{"compound": "TiSiC2", "space_group": "P3m1", "system": "at the lattice parameters of NbSiC2", "method": "LDA", "calculated band-gap energy [eV]": 0.6}
{"compound": "FeIrP", "space_group": "Amm2", "system": "under biaxial strain of -2% in the (001) plane", "method": "PET-OMat-S (machine-learned potential)", "volume per atom [Å^3/atom]": 13}
{"compound": "BaMg2Pb", "space_group": "P4/mmm", "method": "PET-MAD-S 1.6 (machine-learned potential)", "VRH shear modulus G [GPa]": 13.77, "isotropic Young's modulus in the Voigt–Reuss–Hill (VRH) scheme [GPa]": 35.40, "c11 [GPa]": 33.75, "c12 [GPa]": 20.40, "c13 [GPa]": 24.10, "c33 [GPa]": 49.22}
{"compound": "ordered Hf0.5Zr0.5O2", "space_group": "P-4m2", "method": "LDA", "volume per atom [Å^3/atom]": 11}
{"compound": "HfNbCN", "space_group": "P3m1", "system": "on the lattice of TaNbCN", "method": "PBEsol", "nearest-neighbor distance averaged over all atoms [Å]": 2.031, "mean Hf-site bond distance (CN = 4) [Å]": 2.091}
{"compound": "Ni3S2", "space_group": "R32", "method": "PBEsol", "DOS near E_F (about ±0.2 eV) [states/eV per atom]": 0.386}
{"compound": "CeLaFe2Si2", "space_group": "P4mm", "method": "PBEsol", "remark": "doubtful", "DOS near E_F (about ±0.2 eV) [states/eV per atom]": 0.799}
{"compound": "ScGa2AlO6", "space_group": "R3", "system": "at the lattice parameters of ScIn2AlO6", "method": "HSE06", "calculated band-gap energy [eV]": 4.4}
{"compound": "Na6PbWO8", "space_group": "P2", "method": "HSE06", "calculated direct gap E_g,dir [eV]": 3.243}
{"compound": "SnGeSeS3", "space_group": "P1", "system": "-0.5% uniaxial strain along [001]", "method": "r2SCANh", "calculated direct gap E_g,dir [eV]": 2.812}
{"compound": "AuCu2Pt", "space_group": "F-43m", "method": "EAM (force field)", "c11 [GPa]": 119.1, "c12 [GPa]": 152.9, "c44 [GPa]": 66.18}
{"compound": "cubic perovskite BaZrO3", "system": "under biaxial strain of -1.2% in the (110) plane", "method": "PBE0@PBE", "calculated band-gap energy [eV]": 5.6, "measured": "unstrained BaZrO3 (cubic perovskite, Pm-3m): band gap 5.3 eV"}
{"compound": "NiO", "space_group": "P4/nmm", "method": "LDA", "volume per atom [Å^3/atom]": 9, "measured": "NiO (Fm-3m): volume 9.08 Å³/atom (diffraction)"}
{"compound": "Ag2ZnSiSe4", "space_group": "P-3m1", "method": "PBE+D3(BJ)", "DOS near E_F (about ±0.2 eV) [states/eV per atom]": 0.419}
{"compound": "1T-SnSe2", "system": "under biaxial strain of -0.5% in the (0001) plane", "method": "GW (G₀W₀@LDA)", "calculated direct gap E_g,dir [eV]": 1.347, "measured": "unstrained SnSe2 (CdI2 type, P-3m1): smallest direct gap 1.97 eV (single crystal, 77 K, allowed direct transitions, optical absorption edge)"}
{"compound": "Hg3AsBi", "space_group": "Cmme", "method": "PBE", "E_form [eV per atom]": 0.2}